Computed values

At the HSE06 level, Ag4PbP10 in R3m shows a calculated band gap of 0.8 eV. According to HSE06, Ag3CuS2 in I41/a has a calculated band gap of 1.9 eV. Measurements on Ag3CuS2 (I41/amd) find an optical gap of 1.05 eV (at room temperature, by diffuse reflectance, on a powder). At the HSE06 level, Sr6ZnNb2O12 in C2/m shows a calculated band gap of 3.7 eV. At the HSE06 level, PbCr4Se8 in R-3m shows a calculated band gap of 0.0 eV.